Benchmark for NaGe3P3 (Pmc21)

Volume
- calculated, revTPSS: 22.65 Å³/atom
- calculated, BLYP: 25.26 Å³/atom
- calculated, DFT (PBEsol): 22.26 Å³/atom
- calculated, r2SCAN meta-GGA: 22.78 Å³/atom
- calculated, vdW-DF3-opt2: 22.44 Å³/atom
- calculated, HSE06 hybrid DFT: 22.88 Å³/atom
- calculated, DFT (PBE): 23.46 Å³/atom
- calculated, PBE0: 22.85 Å³/atom
- calculated, PBE+D3: 21.8 Å³/atom
- calculated, r²SCAN+D4: 22.34 Å³/atom
- calculated, r²SCAN0: 22.55 Å³/atom
- calculated, optB88-vdW: 22.88 Å³/atom
- calculated, BEEF-vdW: 23.49 Å³/atom
- calculated, r²SCANh: 22.67 Å³/atom
- experiment: 22.51 Å³/atom (93 K, diffraction)

Band gap
- calculated, G₀W₀@PBE, on the r²SCAN structure: 1.89 eV
- calculated, DFT-LDA: 0.91 eV
- calculated, PBE0: 2.50 eV
- calculated, DD-RSH-CAM with spin-orbit coupling, on the r²SCAN structure: 1.95 eV
- calculated, TASK, on the r²SCAN structure: 1.80 eV
- calculated, r²SCAN0, on the r²SCAN structure: 2.59 eV
- calculated, r2SCAN meta-GGA: 1.39 eV
- calculated, LAK: 1.58 eV
- calculated, r²SCAN+D4: 1.36 eV
- calculated, QSGW with the vertex, on the r²SCAN structure: 2.10 eV
- calculated, DFT (PBEsol): 1.00 eV
- calculated, HSE06 hybrid DFT: 1.80 eV
- calculated, optB86b-vdW: 1.05 eV
- calculated, SCAN: 1.34 eV
- experiment: 2.06 eV (optical gap, at an unstated temperature, by diffuse reflectance)